compound; space group; case; expt.; functional; remark; result
CaRuCoAs2; I-4m2; -; -; MACE-MPA-0 (machine-learned potential); -; minimum optical phonon frequency ω_min at the Γ point (imaginary modes negative) 116.6 cm⁻¹
Zr3TiO8; Cmmm; (100) surface, 10.1 Å film; -; MACE-MPA-0 (machine-learned potential); -; γ_surf 0.76 J/m2
Bi4STe2Se3; Cm; -; -; PBEsol+D3(BJ); doubtful: it includes the strain energy of another functional's geometry; formation enthalpy -0.33 eV atom⁻¹
YNiGa2; Cmcm; -; volume = 17.18 Å³/atom (diffraction); MACE-MPA-0 (machine-learned potential); -; atomic volume 17.4 Å^3/atom
TaVW4; #123; -; -; DFT (PBEsol); -; minimum optical phonon frequency ω_min at the Γ point (imaginary modes negative) 82.54 cm⁻¹
Cs2Sr2AsSb; P4mm; neutral Sr-on-Cs antisite (14-fold site), 24-atom cell; -; SCAN; doubtful; "total magnetization of the cell 0.109 μB; maximum spin magnetic moment on a single atom 0.003 μB"
CoNiZnGe; #216; -; -; DFT (PBEsol); without LO-TO splitting; highest phonon wavenumber at q = 0 (without LO–TO splitting) 234 cm⁻¹
Zr6N2O; Pnnm; neutral N vacancy, 36-atom cell, from the pure elements; -; SevenNet-0 (machine-learned potential); -; defect formation energy 3.24 eV
Zn2SnO4; #65; -; -; rigid-ion Morse (force field); -; atomic volume 11.6 Å^3/atom
AgGaP2S6; #5; -; -; MACE-MPA-0+D3(BJ) (machine-learned potential); -; formation enthalpy -0.41 eV atom⁻¹
Ca2Pd3Sb2; #12; Sb_Ca (q = 0), 28 atoms per supercell; -; hybrid DFT (HSE06); -; DOS near EF (about ±0.4 eV) 0.281 states/eV per atom
FePt2Zn; #123; (110) surface, 3.9 Å thin film; -; SevenNet-0 (machine-learned potential); -; γ_surf 1.12 J/m2